Calculated properties

Within PBE, Co1 Mn1 Te4 Zr12 (No. 189) (+3% biaxial strain in the (0001) plane, other dimensions held) is found to have a density of states within about 0.4 eV of the Fermi level of 0.804 states/eV per atom. chloromagnesite (MgCl₂) was studied in PBE+D3(BJ), where its lattice constant a equals 3.616 Å, its lattice constant c equals 17.56 Å, its density equals 2.385 g/cm³ and its mean distance to the nearest neighbour equals 2.500 Å. As measured, it has a = 3.632, c = 17.795 Å and a density of 2.32 g/cm³ (hexagonal, 298 K). wurtzite GaP (No. 186) was studied in PET-OMat-S+D3(BJ) (machine-learned potential), where its lowest optical phonon at the zone centre (negative if imaginary) equals 65.81 cm⁻¹. Within PBE+D3(BJ), ordered In₀.₅Ga₀.₅Se (No. 187) is found to have a volume of 26.8 Å³ per atom. Within PBE+U, Ca1 Cd1 F4 (No. 65) is found to have a calculated band gap of 4.44 eV. B4 Fe1 (No. 58) (+3% biaxial strain in the (010) plane, other dimensions held) was studied in PBEsol, where its mean distance to the nearest neighbour equals 1.772 Å, its shortest distance from B to its first shell of neighbours equals 1.711 Å and its longest distance from B to its first shell of neighbours equals 2.156 Å. Within PBE0, ordered Sn₀.₁₂₅Si₀.₈₇₅ (No. 215) (+1% biaxial strain in the (001) plane) is found to have a calculated smallest direct gap of 1.475 eV. Ge1 Hf1 Ni1 (No. 216) (-2% biaxial strain in the (001) plane) was studied in GW (G₀W₀@PBE), where its calculated band gap equals 1.08 eV. Within LDA, TiSi (Cmmm) (+1% uniaxial strain along [100]) is found to have a density of states within about 0.2 eV of the Fermi level of 0.516 states/eV per atom, an energy relative to the unstrained cell of 0.372 meV/atom and a uniaxial stress, positive in tension of 1.301 GPa. Within PBE, Al4 As1 P1 S3 (No. 187) is found to have a density of states within about 0.2 eV of the Fermi level of 0.163 states/eV per atom. Within GLLB-SC, ordered Ga₀.₇₅Al₀.₂₅P (No. 38) is found to have a calculated smallest direct gap of 2.650 eV. Se5 Ta1 V1 (No. 6) (-1% biaxial strain in the (001) plane) was studied in PBE+D3(BJ), where its lattice constant a equals 6.339 Å, its lattice constant b equals 3.727 Å, its lattice constant c equals 8.461 Å, its density equals 5.502 g/cm³, its mean distance to the nearest neighbour equals 2.315 Å and its shortest distance from V to its first shell of neighbours equals 2.209 Å. Within r2SCAN, In1 O4 P1 (No. 152) (+4.5% shear strain between [1-100] and [11-20]) (remark: doubtful) is found to have a hole mass (harmonic mean over directions) of 3.086 m_e. Within PBEsol, O1 P1 Zr2 (No. 166) (at 7.5 GPa) is found to have a lattice constant a of 3.410 Å, a lattice constant c of 16.91 Å, a density of 6.713 g/cm³, a mean distance to the nearest neighbour of 2.365 Å and a mean distance from the P site to its 6 nearest neighbours of 2.551 Å. Nb6 Ni1 Zn1 (No. 200) was studied in LAK, where its density of states within about 0.2 eV of the Fermi level equals 1.329 states/eV per atom. Within PBE, rutile-type FeF₂ (remark: not the ground state; without LO-TO splitting) is found to have a highest zone-center phonon of 423 cm⁻¹. Experiment gives it a highest zone-centre phonon of 494 cm⁻¹ (Raman). ordered ZnS₀.₅Te₀.₅ (No. 160) (+1.5% uniaxial strain along [0001]) was studied in PBEsol (remark: without LO-TO splitting), where its highest zone-center phonon equals 299 cm⁻¹. AgAl (Cmmm) was studied in r2SCAN, where its volume equals 16.7 Å³ per atom. When AgAl (R-3m) is measured, the volume is 17.18 Å³/atom (diffraction). Within LAK, Cl6 In1 K3 (No. 225) (at 3 GPa) (remark: doubtful) is found to have a hole mass (harmonic mean over directions) of 1.812 m_e. Ag1 Co2 Ni1 (No. 216) (at 10 GPa) was studied in PBE, where its magnetic moment equals 1.01 μB per atom. Within PBEsol, Bi1 Na1 S2 (No. 166) (+3% uniaxial strain along [11-20]) is found to have a lattice constant c of 19.98 Å, a density of 5.172 g/cm³, a mean distance to the nearest neighbour of 2.837 Å, a shortest distance from S to its first shell of neighbours of 2.818 Å, a longest distance from S to its first shell of neighbours of 2.936 Å and a mean transverse strain of -0.843 %. Within PBEsol, Cd3F2Br4 (I4/mmm) (+2.4% biaxial strain in the (001) plane) is found to have a strain normal to the (001) plane of -0.562 %. Within PBE, As2 K2 S6 Sn1 (No. 147) (+0.75% uniaxial strain along [11-20]) is found to have an energy relative to the unstrained cell of 0.259 meV/atom and a uniaxial stress, positive in tension of 0.403 GPa. Fe3 Pd1 Pt3 (No. 146) was studied in PET-OMat-S (machine-learned potential), where its formation energy equals -0.14 eV per atom.